Simulation summary

With PET-MAD-S 1.6 (machine-learned potential), we obtain for ZrNaCsF6 (P312) a Voigt–Reuss–Hill shear modulus of 8.35 GPa, a polycrystalline Young's modulus (Hill) of 22.31 GPa, a ν (Hill average) of 0.336, a longitudinal acoustic velocity (polycrystalline average) of 3.236 km/s, a speed of sound (shear waves, polycrystal) of 1.609 km/s and a Debye temperature Θ_D from the average sound velocity of 195.9 K.

Calculations on In2GaBP4 (Pmm2) with SCAN+rVV10 (remark: doubtful: it includes the strain energy of another functional's geometry) yield an E_f of -0.17 eV/atom.

With HISS, we obtain for Sc3N2 (R-3m) an average volume per atom of 14.1 Å³ per atom.

Calculations on ordered NaCaAs0.5P0.5 (P-4m2) with r2SCAN+D3(BJ) yield a frequency of the highest optical mode at Γ in the computed cell of 259.3 cm-1.

Calculations on TiHfN2O (I4mm) (biaxially strained by -1.6% in the (110) plane) with GGA-PBEsol (remark: without LO-TO splitting) yield a highest-frequency Γ mode without LO–TO splitting of 854 cm-1.

Calculations on Bi2AgRuO6 (R3) with WC yield a DOS within ~0.2 eV of E_F of 0.519 states/eV per atom, a spin polarisation in the vicinity of the Fermi level of -19.86 % and a maximum local spin moment of 0.351 μ_B.

Experimentally, Ca2BN2Cl (Pnma) has a band gap of 3.99 eV (powder, diffuse reflectance). With HSE06 hybrid DFT, we obtain for Ca2BN2Cl (R-3m) a calculated electronic band gap of 4.12 eV.

Calculations on CsAcTeSe (R3m) with SevenNet-l3i5+D3(BJ) (machine-learned potential) yield a Voigt–Reuss–Hill shear modulus of 11.61 GPa, a polycrystalline Young's modulus (Hill) of 30.26 GPa, an elastic tensor component C11 of 40.17 GPa, an elastic tensor component C12 of 20.11 GPa, an elastic tensor component C13 of 17.00 GPa and an elastic tensor component C33 of 42.00 GPa.

Calculations on AlGa3NAs3 (Pmm2) with MACE-MPA-0 (machine-learned potential) yield an E_f of -0.32 eV/atom.

With r2SCAN meta-GGA, we obtain for SrReGe (P4/nmm) a lowest ω_opt(Γ) (< 0 if imaginary) of -91.35 cm-1.

With DFT-LDA, we obtain for ZnHfO3 (R-3) an average electronic part of the relative permittivity of 4.719, a directionally averaged long-wavelength refractive index of 2.172 and a birefringence (n_e − n_o) of -0.127.

Calculations on AuRb2Cl (Fm-3m) with GGA-PBEsol yield an average volume per atom of 31.7 Å³ per atom.

Calculations on ordered In0.5Ga0.5N (R-3m) (biaxially strained by +1.6% in the (10-10) plane) with PET-OMAD-S (machine-learned potential) yield an average volume per atom of 11.2 Å³ per atom.

With GGA-PBEsol, we obtain for CoPS (Pmn21) an average volume per atom of 13.0 Å³ per atom.

Calculations on Ru3Ti2Ta (P4/mmm) with GGA-PBEsol yield a DOS within ~0.2 eV of E_F of 0.596 states/eV per atom, a Voigt–Reuss–Hill shear modulus of 102.9 GPa, a polycrystalline Young's modulus (Hill) of 270.8 GPa, an elastic tensor component C11 of 391.0 GPa, an elastic tensor component C12 of 151.0 GPa and an elastic tensor component C13 of 178.6 GPa.

Calculations on AuPdO2 (P63/mmc) with r2SCAN meta-GGA yield a crystallographic density D_x of 9.703 g/cm³, an average distance from each atom to its closest neighbor of 2.019 Å, a unit cell dimension a of 3.334 Å, a lattice parameter c of 11.93 Å and a mean bond length between the Au site and its 6 nearest neighbours of 2.176 Å.

With TM, we obtain for Ba2S3 (P-1) an E_f of -1.75 eV/atom.

Calculations on ordered In0.5Al0.5P0.5As0.5 (R3m) with r2SCAN meta-GGA yield an average volume per atom of 24.2 Å³ per atom.

Calculations on Ga2Sr2Si2PN5 (P1) with r2SCAN meta-GGA (remark: without LO-TO splitting) yield a highest-frequency Γ mode without LO–TO splitting of 930 cm-1.

With GGA-PBEsol, we obtain for InAgI4 (I-4) (3 GPa) a lowest ω_opt(Γ) (< 0 if imaginary) of 37.53 cm-1.

With r2SCAN meta-GGA, we obtain for Ca4NPTe (Cmcm) a unit cell dimension a of 6.624 Å, a lattice constant b of 15.37 Å, a lattice parameter c of 6.640 Å, a crystallographic density D_x of 3.270 g/cm³, an average distance from each atom to its closest neighbor of 2.582 Å and a mean separation ⟨d⟩ between tellurium and its 9 closest neighbors of 3.266 Å.

Calculations on ordered RbCuSe0.5Te0.5 (P-6m2) with HSE06 hybrid DFT yield a calculated smallest valence-to-conduction band gap at the same k-point of 0.776 eV.

With r2SCAN meta-GGA, we obtain for SrNiGeZn2 (Cmcm) (remark: doubtful) a DOS within ~0.2 eV of E_F of 0.419 states/eV per atom.

Calculations on ordered Mg0.5Hg0.5PbTe2 (Pm) with r2SCAN meta-GGA yield an average volume per atom of 36.5 Å³ per atom.

With PET-OMat-S (machine-learned potential), we obtain for In5Ga2P5As2 (R3m) (at 2 GPa) (remark: without LO-TO splitting) a highest-frequency Γ mode without LO–TO splitting of 356 cm-1.

Calculations on TaNbAsBi (Pmm2) with SCAN (remark: doubtful: it includes the strain energy of another functional's geometry) yield an E_f of -0.07 eV/atom.

Calculations on PtPdAgZn (Pmmm) with SCAN yield an E_f of -0.27 eV/atom.

With MACE-MPA-0 (machine-learned potential), we obtain for Be3PbTeSSe2 (Cm) a Voigt–Reuss–Hill shear modulus of 15.25 GPa, a polycrystalline Young's modulus (Hill) of 41.85 GPa, a ν (Hill average) of 0.372, a longitudinal acoustic velocity (polycrystalline average) of 3.806 km/s, a speed of sound (shear waves, polycrystal) of 1.719 km/s and a Debye temperature Θ_D from the average sound velocity of 205.4 K.

Calculations on delafossite AgInO2 (R-3m) with r2SCAN meta-GGA yield an elastic tensor component C44 of 9.82 GPa and a ν (Hill average) of 0.385.

With HSE06 hybrid DFT, we obtain for Sn2Pb3S3Se2 (R3m) (2 GPa) an average volume per atom of 26.1 Å³ per atom.

With r2SCAN meta-GGA, we obtain for Cd2Hg2ZnTe5 (R3m) an E_f of -0.40 eV/atom.

Calculations on Ag2Au3 (C2/m) (biaxially strained by +2.4% in the (001) plane) with r2SCAN meta-GGA (remark: doubtful) yield a strain energy of 5.936 meV per atom.